First-principles data

Compound, Symmetry, System, Functional, Remark, Cell volume per atom [Å3/atom], lab value
monoclinic Ta₄NbV₃Fe₄, P2/m, -, hybrid DFT (HSE06), -, 14.0, -
hexagonal SrPtO₃, P6₃22, -, MACE-MPA-0 (machine-learned potential), -, 15.8, -
SnPd2SeS2, C2/m, -, DFT-PBEsol, -, 19.3, -
triclinic CuGeSiP₃, P1, "Cm site ordering, fraction of unlike pairs = 71%", DFT (r2SCAN), -, 18.4, -
Ag4Cd2SnGeS8, Pm, at 1.5 GPa, DFT (r2SCAN), -, 23.2, -
monoclinic Hf₂Al₂C₃, C2/m, -, OFR2, -, 12.5, -
tetragonal MnNi₂As, P4/mmm, (001)-plane biaxial strain: -2.4%, DFT (r2SCAN), -, 11.9, -
monoclinic GeMnSe₄, C2/m, -, r²SCAN+rVV10, -, 21.9, -
orthorhombic Co₃Ni₃Pd₂, Pmmm, -, PET-OMat-S (machine-learned potential), -, 12.1, -
BiN2F5, Immm, +3% biaxial strain in the (100) plane, HSE06+D3, -, 19.5, -
wurtzite-stannite Cu₂CdSiS₄, -, at p = 2.5 GPa, DFT-PBEsol, -, 18.2, Cu2CdSiS4 (Pmn21) at ambient pressure: volume 19.24 Å³/atom (diffraction)
stishovite (silicon dioxide), -, -, BKS (force field), -, 7.6, volume 7.75 Å³/atom (diffraction)
monoclinic Ge₂H₆Zn, P2₁/c, -, r²SCAN+D3(BJ), -, 13.2, -
Ga8P2As4BiSb, I-42m, -, GFN1-xTB (tight binding), -, 25.7, -
monoclinic YScTaNbO₈, P2, [100] axis strained uniaxially by +3%, MACE-MPA-0 (machine-learned potential), -, 12.7, -
trigonal Ti₂WSi₃C₆, P3m1, -, DFT-PBEsol, -, 11.6, -
monoclinic PtPdSi₂, P2₁/m, (010)-plane biaxial strain: +2.4%, optB88-vdW, -, 15.8, -
beta-tungsten monoboride, -, [010] axis strained uniaxially by -0.8%, HISS+SOC, -, 10.1, unstrained WB (I41/amd): volume 10.27 Å³/atom (diffraction)
tetragonal Ag₄Zn₅Al, P4/mmm, -, MACE-MPA-0 (machine-learned potential), -, 16.0, -
monoclinic PdCu₆Al₇, P2/m, -, DFT (r2SCAN), -, 13.1, -
monoclinic C₄H₈N₂Se₄, C2/m, -, HSE06+D3(BJ), -, 15.3, -
MnFe2Si, Fm-3m, -, BEEF-vdW, -, 10.9, volume 10.92 Å³/atom (diffraction)
Ba3NbFe2S9, P-3m1, at 1 GPa, PET-OMat-S (machine-learned potential), -, 21.9, -
monoclinic ZrSeTe, C2, -, rev-vdW-DF2, doubtful: it relaxed to a cell whose proportions differ from the given one's by over 8%, 27.9, -